DFT results

Crystal	Symmetry	Case	lab value	Theory	Result
SiSe	Pnma, orthorhombic	-	-	HSE06	theoretical minimum direct band gap 0.79 eV; theoretical E_g^SOC 0.47 eV
LaAsP4	P21/m, monoclinic	-	-	HSE06	theoretical minimum direct band gap 1.45 eV
ordered In0.75Al0.25P	P-43m, cubic	-	In0.75Al0.25P (alloy, P63mc): band gap = 2.05 eV (nanostructure, 300 K, cathodoluminescence)	HSE06	theoretical minimum direct band gap 2.02 eV; theoretical E_g^SOC 1.99 eV; mass density 4.24 g/cm3; E_compound − E_competing phases 11 meV/atom
Rb3AuGe4 (rubidium gold germanide)	Pmmn, orthorhombic	-	-	r2SCAN	K_0 20 GPa
Hf-Ta-Re compound HfTa4Re5	P4/mmm, tetragonal	(105) facet	-	r2SCAN	work function Φ 4.75 eV
Bi3InSe6	R3m	-	Bi1.5In0.5Se3 (alloy, R-3m): band gap = 0.6 eV (film, optical)	r²SCAN with spin-orbit coupling	r²SCAN band gap including spin–orbit coupling 0.07 eV
CaNi4O6 (calcium nickel oxide)	Cmcm, orthorhombic	-	-	r2SCAN	visible light transmittance of a film 10 nm thick 53 %; quasi-static Q_LSPR (−ε_1/ε_2) at 633 nm 0.00; optical reflectivity at a wavelength of 633 nm 28 %; 633 nm reflectivity contrast between light polarizations 5 points; ⟨ε_2^inter⟩ (λ = 800–2500 nm) 9.9; mean absorption cross section per unit volume of a small sphere in water at wavelengths from 700 to 1350 nm 8.6 μm² per μm³
Mn-Fe-Al compound Mn2FeAl3	P4/mmm, tetragonal	-	-	r2SCAN	mass density 5.15 g/cm3; E_compound − E_competing phases 17 meV/atom; cohesive energy per atom 3.93 eV per atom; Fermi-level density of states 0.48 per eV per atom
Na5Mg3Sb2O10	P1	-	-	r²SCAN+U, of the electrons alone, at long wavelengths	birefringence 0.132; RI 1.851
La2Zr3Si4 (lanthanum zirconium silicide)	P21/c, monoclinic	(100) facet	-	r2SCAN	surface energy γ 1.16 J/m^2
Ti5ON4	Immm, orthorhombic	-	-	linear response in r²SCAN	electron-phonon coupling constant λ 1.18
MnP-type WP	Pnma	-	-	r2SCAN	net magnetic moment μ 0.00 μB per atom
HfVO4 (hafnium vanadium oxide)	P2/c, monoclinic	-	-	r2SCAN	cell volume per atom 10.3 Å3/atom
ordered CdTe0.25Se0.75	Pmm2, orthorhombic	-	-	B3LYP, of the electrons alone, at long wavelengths	birefringence 0.008; RI 2.597
SrV2O6 (strontium vanadium oxide)	Pnma, orthorhombic	-	-	r2SCAN	mass density 4.22 g/cm3; E_compound − E_competing phases -3 meV/atom; cohesive energy per atom 5.95 eV per atom
anti-Th3P4-type Nd4Sb3(321) surface	-	-	-	r²SCAN+rVV10	surface energy γ 1.12 J/m^2